Computed values

According to GGA-PBEsol, Na6MnCl8 (space group Fm-3m) (+3% uniaxial strain along [110], other dimensions held) has a mean distance to the nearest neighbour of 2.669 Å, a shortest distance from Mn to its first shell of neighbours of 2.525 Å and a longest distance from Mn to its first shell of neighbours of 2.534 Å.
At the GGA-PBEsol level, TiNb$_{4}$CN$_{4}$ (space group C2/m) (+3% strain along the [100] axis, no transverse cell relaxation) shows a density of states within about 0.2 eV of the Fermi level of 0.433 states/eV per atom, an energy relative to the unstrained cell of 13.25 meV/atom and a uniaxial stress, positive in tension of 13.51 GPa.
At the HSE06@PBE level, SrAl$_{2}$SnO$_{6}$ (space group R32) shows a theoretical smallest direct gap of 2.257 eV.
At the GGA-PBEsol level, InGa$_{2}$AlO$_{6}$ (space group R3) (-1.2% (0001) biaxial strain) shows a volume of 10.0 Å³/atom.
At the rev-vdW-DF2 level, BiSb$_{3}$Se$_{3}$Te$_{3}$ (space group R3m) (-2.25% (001) biaxial strain, out-of-plane dimension fixed) shows an energy relative to the unstrained cell of 11.07 meV/atom and a mean in-plane stress, positive in tension of -2.549 GPa.
According to DFT-LDA, a sheet of MoS2 has a theoretical band gap of 1.85 eV.
At the GGA-PBEsol level, zinc-blende AlP (space group F-43m) (-4.5% uniaxial strain along [110], other dimensions held) shows a static permittivity of 10.3. Experiment gives unstrained AlP (F-43m) a static permittivity of 9.8 (300 K).
At the MACE-MPA-0 (machine-learned potential) level, NiBi2HfO6 (space group R3) shows a bulk modulus of 110 GPa.
According to DFT-LDA, a sheet of Ga$_{2}$BiSb$_{3}$Te$_{9}$ (same cell size and shape as InGa$_{2}$Sb$_{3}$Te$_{9}$) (remark: doubtful: the gap is so narrow that the bands may be crossed or inverted) has a theoretical smallest direct gap of 0.193 eV.
At the BLYP+D3 level, PbMg$_{2}$SeTe$_{2}$ (space group Imm2) (+2% uniaxial deformation along [010]) shows an energy relative to the unstrained cell of 0.473 meV/atom and a uniaxial stress, positive in tension of 0.190 GPa.
At the PET-OMAD-S (machine-learned potential) level, magnesium germanium nitride (space group R3m) (pressure: 5 GPa) (remark: without LO-TO splitting) shows a top optical phonon of 835 cm-1.
At the optB86b-vdW level, TaNbC$_{2}$ (space group P4/mmm) shows a bulk modulus of 321 GPa.
At the GGA-PBE level, Ca2PF (space group R-3m) shows a volume of 21.5 Å³/atom.
At the PBE+D3(BJ) level, silicon ditelluride (space group P-3m1) (same cell size and shape as VTe$_{2}$) shows a lowest optical phonon at the zone centre (negative if imaginary) of 88.53 cm⁻¹.
According to DFT-LDA, Zn₄SSeTe₂ (space group #156) has a mean electron mass of 0.11 m_e.
According to PBE+D3(BJ), MgBrI (space group P3m1) (+1.6% uniaxial deformation along [11-20]) has a lattice constant a of 3.986 Å, a lattice constant c of 6.505 Å, a density of 4.246 g/cm³, a mean distance to the nearest neighbour of 2.758 Å, a shortest distance from I to its first shell of neighbours of 2.870 Å and a longest distance from I to its first shell of neighbours of 2.890 Å.
At the GGA-PBEsol level, R8 elemental silicon (space group R-3) (-1% (0001) biaxial strain) shows an energy relative to the unstrained cell of 2.279 meV/atom and a mean in-plane stress, positive in tension of -2.048 GPa.
According to PBE0@PBE, K$_{4}$Na$_{4}$SiGe$_{3}$As$_{8}$ (space group C2) (-3.6% (001) biaxial strain, out-of-plane dimension fixed) has a theoretical band gap of 2.06 eV.
At the DFT-LDA level, CdCl2 (space group Fm-3m) shows a volume of 21.4 Å³/atom. As measured, CdCl2 (R-3m) has a volume of 24.94 Å³/atom (diffraction).
At the GGA-PBEsol level, PbCl2 (space group Fm-3m) (-3% uniaxial strain along [110]) shows an energy relative to the unstrained cell of 2.139 meV/atom and a uniaxial stress, positive in tension of -0.802 GPa.
According to GGA-PBE, antifluorite Mg2Sn (space group Fm-3m) has an energy of formation of -0.18 eV/atom. Experiment gives it a formation enthalpy of -19.25 kcal/mol (298 K).
At the rigid-ion Morse (force field) level, strontium titanium trioxide (space group P4mm) (+1.6% (001) biaxial strain, out-of-plane dimension fixed) (remark: doubtful; without LO-TO splitting) shows a top optical phonon of 667 cm-1. In the lab, unstrained SrTiO3 (cubic perovskite, Pm-3m) shows a highest zone-centre phonon of 546.1 cm⁻¹ (single crystal, 300 K, FTIR reflectivity).
According to GGA-PBEsol, Si3Ge3N8 (space group Pm) (+2.25% biaxial strain in the (010) plane) has a theoretical smallest direct gap of 2.653 eV.
According to WC, Zr$_{3}$Hf$_{5}$Si$_{8}$ (space group Pmm2) (pressure: 2 GPa) has a theoretical band gap of 0.00 eV.
According to MACE-MPA-0 (machine-learned potential), β-Ga2O3 (space group C2/m) (+3% biaxial strain in the (001) plane, other dimensions held) has an energy relative to the unstrained cell of 20.83 meV/atom and a mean in-plane stress, positive in tension of 9.595 GPa.
At the DFT-LDA level, Rb2PtC2 (space group P-3m1) shows a mean electron mass of 0.27 m_e.
At the BLYP level, SrCr$_{2}$As$_{2}$ (space group I4/mmm) (+1.2% uniaxial deformation along [001]) shows a net moment of 0.00 μB/atom.
At the r²SCAN+rVV10 level, RbLi₄La (space group P6/mmm) shows a volume of 36.7 Å³/atom.
According to DFT-LDA, MgCdZnO3 (space group Cm) (+1.5% biaxial strain in the (001) plane) has an energy relative to the unstrained cell of 2.479 meV/atom and a mean in-plane stress, positive in tension of 2.033 GPa.
According to DFT-LDA, CoAl7 (space group Pmmm) (+1.5% biaxial strain in the (001) plane, other dimensions held) has a density of states within about 0.2 eV of the Fermi level of 0.352 states/eV per atom, an energy relative to the unstrained cell of 5.028 meV/atom and a mean in-plane stress, positive in tension of 3.624 GPa.
At the GGA-PBE level, a sheet of W$_{2}$MoO$_{6}$ shows an ionization energy of 6.41 eV.
According to GGA-PBEsol, Ga$_{4}$As$_{3}$P (space group P-43m) (remark: doubtful: the pseudopotential, basis or grid may have caused an error; without LO-TO splitting) has a top optical phonon of 351 cm-1.